Computed values

CaCdF4 (space group R-3m, no. 166), neutral Cd antisite on the Ca site (Cd_Ca), supercell size: 24 atoms; DFT (PBEsol); mean outward relaxation of the nearest neighbours around the defect: -0.001 angstrom; largest displacement magnitude among host-lattice atoms: 0.004 angstrom
alpha-PbO2-type GeO2; HSEsol; calculated largest eigenvalue gap in the neighborhood of the Fermi level: 3.776 eV; calculated gap between the highest occupied and lowest unoccupied levels: 3.776 eV [measured: GeO2 (rutile, P42/mnm): band gap 4.68 eV (10 K, optical absorption)]
rock-salt ScN (space group Fm-3m), (001) surface, 9.0 Å film; DFT (PBEsol) (remark: doubtful: it includes the strain energy of another functional's geometry); γ_surf: 1.4 J m-2
YSc (space group P-6m2), (11-20) surface, 10.3 Å film; PET-OMAD-S (machine-learned potential); γ_surf: 1.1 J m-2
GeSe2 (space group P3_121, no. 152); MACE-MPA-0 (machine-learned potential); formation energy: -0.2 eV atom⁻¹ [measured: GeSe2 (phase not stated): formation enthalpy -93.2 kJ/mol (single crystal, 298.15 K, mean of two discrepant calorimetric methods, uncertainty 12 kJ/mol, fluorine combustion)]
MgFe2SnO6 (space group R3, no. 146), Bi atom occupying a Mg lattice site (Bi_Mg), sublattice concentration 1/4; RPBE (remark: doubtful); net spin magnetic moment per cell: 0.255 μ_B; highest spin magnetic moment among all atomic sites: 3.724 μ_B
(010)-oriented Mg5ZnO6 surface (space group Cmmm, no. 65), 12.7 Å thick film; rigid-ion Morse (force field); γ_surf: 1.1 J m-2
TiZrS4 (space group P3m1), neutral S vacancy (site 3 of 4), 24-atom cell, from the pure elements; PET-OMat-S+D3(BJ) (machine-learned potential); formation energy E_f: 2.5 eV
(11-20)-oriented RbKCl2 surface (space group R-3m, no. 166), 6.8 Å thick film; DFT (PBE); calculated electronic band gap: 3.9 eV
(11-20)-oriented InGaSbAs surface (space group R3m, no. 160), 4.3 Å thick film; PBE+D3(BJ); ionization potential (IP): 4.9 eV
WGeSi, (110) film, about 9 Å thick, with Sn for the outermost Ge; rSCAN; work function φ: 4.6 eV
RhCo2, (001) thin film, around 12 Å thick, {110} surface in the parent cubic setting, substitutional Pt on the outermost Co sites; DFT (PBEsol); work function φ: 5.4 eV